DFT results

antifluorite Li2O, (111) surface plane, 13.4 Å slab by GGA-PBE -> mean NN distance 2.000 Å, distance between the top and bottom atomic planes of the slab 11.96 Å, shortest interatomic distance d_min 1.989 Å
rhombohedral Cd3HgZnTe5 (space group R3m) by PET-OMAD-S (machine-learned potential) (remark: without LO-TO splitting) -> highest optical phonon frequency at Γ 182 cm^-1
perovskite KMgF3 (space group Pm-3m) by GGA-PBEsol -> volume 12.7 Å^3/atom; vs experiment: volume = 12.67 Å³/atom (diffraction)
Ga3Te2Se, 2D sheet by HSE06 -> calculated VBM–CBM gap 2.33 eV
NbWSe4 (space group P-6m2), V substituting for W, 1 in 4 by r²SCAN+rVV10 (remark: doubtful: the cells may differ in a second way, such as a distortion that only some of them made, so their differences needn't come from the stated change) -> density of states within about 0.4 eV of the Fermi energy 0.476 states/eV per atom
hexagonal Ti3Co3GeSi2 (space group P-62m) by r²SCAN (remark: doubtful: it includes the strain energy of another functional's geometry) -> heat of formation -0.67 eV per atom
hexagonal WS2 (space group P63/mmc), 2D sheet, 3 monolayers by MS2 -> E_vac − E_CBM 4.03 eV; vs experiment: WS2 (R3m): electron affinity = 3.62 eV (film, 1 layer, inverse photoemission with UPS)
tetragonal ordered Sn0.25Si0.25Ge0.5 (space group P-4m2), As-on-Ge substitution, substitution level 1/16 by GGA-PBEsol -> substitutional energy 0.33 eV